Simulation summary

r2SCAN run on V2In (I4/mmm, tetragonal) finished: atomic volume = 16.4 Å³ per atom
r²SCAN+rVV10 run on NaAgSn2Cl6 (R3, rhombohedral) finished: atomic volume = 27.6 Å³ per atom
r2SCAN run on CoFeAlS4 (P4122, tetragonal) finished: atomic volume = 16.6 Å³ per atom
r2SCAN run on Mg3Si6P8 (P4332, cubic) finished: atomic volume = 21.1 Å³ per atom
r2SCAN run on Y2CoP (P21/m, monoclinic) finished: atomic volume = 20.6 Å³ per atom
r2SCAN run on Gd3Ni5Al19 (Cmcm, orthorhombic) finished: atomic volume = 16.1 Å³ per atom [experiment: volume 16.41 Å³/atom (diffraction)]
r2SCAN run on La6AgIn2 (P-62m, hexagonal) finished: atomic volume = 32.8 Å³ per atom
r2SCAN run on NaCmTiO4 (P4/nmm, tetragonal) finished: atomic volume = 12.8 Å³ per atom
r²SCAN+rVV10 run on LiAu(IO3)4 (P-1) finished: atomic volume = 14.7 Å³ per atom
r²SCAN+U+rVV10 run on CsTiI2Cl (Cmcm, orthorhombic) finished: atomic volume = 36.2 Å³ per atom
r²SCAN+rVV10 run on Cs4GeSiS6 (Cm) finished: atomic volume = 32.9 Å³ per atom
r2SCAN run on CuZnSe2 (R3m, rhombohedral) finished: atomic volume = 21.4 Å³ per atom
r2SCAN run on SrMgPdZn2 (Imm2) finished: atomic volume = 21.3 Å³ per atom
r²SCAN+U run on Co2MnV3(PO4)6 (P1, triclinic) finished: atomic volume = 11.9 Å³ per atom
r²SCAN+U+rVV10 run on TlMoCl6 (R-3m) finished: atomic volume = 26.2 Å³ per atom
r2SCAN run on Ca3Ir2Cu2Si4 (Immm, orthorhombic) finished: atomic volume = 18.2 Å³ per atom
r2SCAN run on MgTiAu2 (Fm-3m, cubic) finished: atomic volume = 17.1 Å³ per atom
r2SCAN run on TlCr5Se8 (C2/m, monoclinic) finished: atomic volume = 21.7 Å³ per atom [experiment: volume 20.76 Å³/atom (diffraction)]
r²SCAN+rVV10 run on La4YTe5 (I4/mmm, tetragonal) finished: atomic volume = 32.8 Å³ per atom
r2SCAN run on AuCdSb (F-43m, cubic) finished: atomic volume = 24.0 Å³ per atom
r2SCAN run on K2ZrGe2O7 (C2/c, monoclinic) finished: atomic volume = 14.5 Å³ per atom [experiment: volume 14.42 Å³/atom (diffraction)]
r²SCAN+rVV10 run on SrPuI4 (C2/m, monoclinic) finished: atomic volume = 43.9 Å³ per atom
r2SCAN run on NiPdGe (P4/nmm, tetragonal) finished: atomic volume = 13.5 Å³ per atom
r²SCAN+rVV10 run on Cs2Li2ThSe4 (C2/m, monoclinic) finished: atomic volume = 29.9 Å³ per atom